Compound, Symmetry, System, Theory, Remark, Result, measured
LiCaBi, Pnma, -, HSE06, -, computed E_g^dir 1.09 eV, -
orthorhombic Be1 Cd2 Te3, No. 44, point defect H_i, "the study of a defect (r2SCAN, against HSE06's band edges)", -, mid-gap defect formation energy in the most favourable chemical-potential limit 1.82 eV, -
cubic La1 Ni4 Pb1, No. 216, -, r2SCAN+rVV10, -, magnetic moment 0.2 μ_B/atom, -
rhombohedral I6 K3 Lu1, No. 148, -, r2SCAN+rVV10, -, computed energy gap 4.1 eV, -
trigonal C5 Sn2 Ti6, No. 164, -, r²SCAN, -, magnetic moment 0.0 μ_B/atom, -
trigonal Cs1 La1 O2, No. 164, -, r²SCAN, -, theoretical density 5.59 g/cm3; formation energy ΔE_cp relative to the most competing phases 95 meV/atom; E_coh 5.28 eV/atom, -
triclinic Mg3 Na4 O10 Sb2, No. 1, -, r²SCAN, -, computed E_g^dir 3.90 eV, -
C15 LaRu2, No. 227, -, r²SCAN, -, volume per atom 19 Å^3/atom, volume 19.05 Å³/atom (diffraction)
orthorhombic tungsten diphosphide, -, -, PBE, -, volume per atom 15 Å^3/atom, volume 14.64 Å³/atom (diffraction)
tetragonal B4 Ir4 Pr1, No. 86, -, r²SCAN, 4f moments left out, magnetic moment 0.0 μ_B/atom, -
tetragonal F32 Mo1 Sn7, No. 123, -, optB86b-vdW, -, theoretical density 4.76 g/cm3; formation energy ΔE_cp relative to the most competing phases 41 meV/atom, -
H|Si2Ge1|CN at +1% strain with 24.5×10¹² holes per cm², -, -, "Quantum ESPRESSO (PBE, charged gate)", -, Stark shift of the band gap -105 meV, -